DFT results

| crystal | symmetry | system | method | remark | result | expt. |
|---|---|---|---|---|---|---|
| orthorhombic Pb2TiSnO6 | Pmm2 | - | r²SCAN | doubtful: it includes the strain energy of another functional's geometry | ΔH_f -2.13 eV atom⁻¹ | - |
| byströmite (magnesium antimonate) | - | - | GGA-PBEsol | - | directionally averaged hole effective mass (harmonic mean) 1.452 m₀ | - |
| tetragonal Mg2CdZnO4 | P4mm | +1.6% uniaxial strain along [110] | MACE-MPA-0 (machine-learned potential) | without LO-TO splitting | highest phonon wavenumber at q = 0 (without LO–TO splitting) 535 cm^-1 | - |
| hexagonal LaPd2Ga3 | P6/mmm | -1.2% biaxial strain in the (10-10) plane | CHGNet 0.3.0 (machine-learned potential) | - | elastic strain energy 0.509 meV per atom; average of the two in-plane principal stresses (tension taken as positive) -0.414 GPa | - |
| hexagonal Be3InPAs2 | P-6m2 | - | PET-OMat-S (machine-learned potential) | - | volume per atom 17.2 Å3/atom | - |
| tetragonal RuIn3 | P4_2/mnm | +3.6% biaxial strain in the (001) plane | r²SCAN | - | elastic strain energy 24.52 meV per atom; average of the two in-plane principal stresses (tension taken as positive) 4.676 GPa | - |
| tetragonal CsTlFBr | P4mm | - | LDA | doubtful | directionally averaged hole effective mass (harmonic mean) 0.730 m₀ | - |
| filled skutterudite EuOs4Sb12 | - | - | PBEsol+U | - | density of states within about 0.4 eV of the Fermi energy 0.523 states/eV per atom; spin polarization ratio near the Fermi energy 3.90 %; maximum atom-resolved spin moment 6.749 μ_B | - |
| trigonal CoNi2Fe3 | P3m1 | - | vdW-DF-C09 | - | density of states within about 0.2 eV of the Fermi energy 0.873 states/eV per atom; spin polarization ratio near the Fermi energy -55.52 %; maximum atom-resolved spin moment 2.589 μ_B | - |
| ScInAlN3 | P3m1 | - | MACE-MPA-0 (machine-learned potential) | - | Voigt–Reuss–Hill shear modulus 109.4 GPa; Young's modulus (Voigt–Reuss–Hill average) 278.7 GPa; single-crystal elastic constant C11 376.1 GPa; single-crystal elastic constant C12 145.2 GPa; single-crystal elastic constant C13 102.0 GPa; single-crystal elastic constant C33 395.1 GPa | - |
| monoclinic InGaCl2Br2 | C2/m | -1% biaxial strain in the (100) plane | rev-vdW-DF2 | - | lattice parameter along the a axis 11.67 angstrom; unit-cell edge length b 3.665 angstrom; unit cell dimension c 8.090 angstrom; mass density 4.287 g/cm^3; mean nearest-neighbour distance 2.585 angstrom; minimum first-shell distance around In 3.171 angstrom | - |
| Mg2NCl | R-3m | - | GGA-PBEsol | - | m_e* 0.24 m₀ | - |
| cubic NbWCo4 | F-43m | -1.5% uniaxial strain along [110] | GGA-PBEsol | - | density of states within about 0.2 eV of the Fermi energy 1.669 states/eV per atom; spin polarization ratio near the Fermi energy -5.93 %; maximum atom-resolved spin moment 0.167 μ_B; elastic strain energy 3.028 meV per atom; σ (uniaxial, tension positive) -5.463 GPa | - |
| Al4P3As | R3m | -3% uniaxial strain along [1-100] | r2SCAN+D3(BJ) | - | computed energy band gap 1.29 eV | - |
| hexagonal LiMgPt4 | P-6 | +3.6% biaxial strain in the (0001) plane, other dimensions held | PW91 | - | density of states within about 0.2 eV of the Fermi energy 0.569 states/eV per atom; elastic strain energy 42.43 meV per atom; average of the two in-plane principal stresses (tension taken as positive) 11.13 GPa | - |
| monoclinic GaAsS2Se2 | P2/m | - | PBE+D3(BJ) | - | volume per atom 20.0 Å3/atom | - |
| rhombohedral NbSTe | R3m | - | LDA | - | volume per atom 22.0 Å3/atom | - |
| orthorhombic VMo4 | Fmmm | - | PET-OMAD-S (machine-learned potential) | - | K_0 243 GPa | - |
| tetragonal PbVO2S | P4/mmm | - | GGA-PBE | - | magnetic moment per atom 0.20 Bohr magnetons per atom | - |
| trigonal InAlAsSb | P3m1 | - | GGA-PBEsol | - | ΔH_f -0.18 eV atom⁻¹ | - |
| monoclinic Ti4CoNi3Si4 | Pm | -1% biaxial strain in the (001) plane | SCAN | - | density of states within about 0.4 eV of the Fermi energy 0.557 states/eV per atom | - |
| BSbO4 | I41/amd | - | r²SCAN | doubtful: it includes the strain energy of another functional's geometry | ΔH_f -1.86 eV atom⁻¹ | - |
| Sr2TiSnO6 | I4/m | +1.6% uniaxial strain along [100] | r2SCAN+rVV10 | without LO-TO splitting | highest phonon wavenumber at q = 0 (without LO–TO splitting) 810 cm^-1 | - |
| orthorhombic Zr2S3Te | Pmn2_1 | -1% biaxial strain in the (010) plane | SCAN | doubtful | density of states within about 0.4 eV of the Fermi energy 0.288 states/eV per atom | - |
| rhombohedral HfTiSe4 | R-3m | - | GGA-PBEsol | - | volume per atom 19.9 Å3/atom | - |
| orthorhombic NbTi2SnO8 | Imm2 | - | GGA-PBEsol | - | magnetic moment per atom 0.00 Bohr magnetons per atom | - |
| CuPt-ordered Ga2PAs | R3m | - | GFN1-xTB (tight binding) | - | volume per atom 23.2 Å3/atom | - |
| orthorhombic KAlTi2O6 | Pmm2 | - | SevenNet-0 (machine-learned potential) | doubtful: it relaxed to a cell whose proportions differ from the given one's by over 8% | lowest zone-center optical phonon frequency (negative if imaginary) 104.2 cm^-1 | - |
| rhombohedral sodium niobate (NaNbO3) | R3m | - | B3LYP | - | computed min. direct gap 5.127 eV | NaNbO3 (Pbcm): smallest direct gap = 4.45 eV (295 K, spectroscopic ellipsometry) |
| tetragonal strontium aluminum tantalate (Sr2AlTaO6) | P4/mmm | -0.75% biaxial strain in the (110) plane | GGA-PBEsol | doubtful | m_e* 0.40 m₀ | - |
| monoclinic TlPbV2F9 | C2/c | - | PBE+U | - | magnetic moment per atom 0.00 Bohr magnetons per atom | - |
| trigonal Ga3AlP4 | P3m1 | +2% uniaxial strain along [0001] | rSCAN | - | volume per atom 20.8 Å3/atom | - |